{"formula": "HfPbN2", "sg": "Ima2, #46", "xc": "PBE", "remark": "doubtful", "hole mass (harmonic mean over directions) [m_e]": 1.227}
{"formula": "Bi2SnInCu2Pd2", "sg": "P3m1, #156", "case": "SL with (m, n) = (1, 1)", "xc": "r2SCAN", "formation energy [eV/atom]": -0.2}
{"formula": "cubic caesium lead bromide", "measured": "volume = 40.45 Å³/atom (diffraction)", "xc": "PBEsol", "volume [Å³/atom]": 41}
{"formula": "BiSnNi2", "sg": "P-6m2, #187", "case": "SL with (m, n) = (1, 1)", "xc": "MACE-MPA-0 (machine-learned potential)", "bulk modulus [GPa]": 89}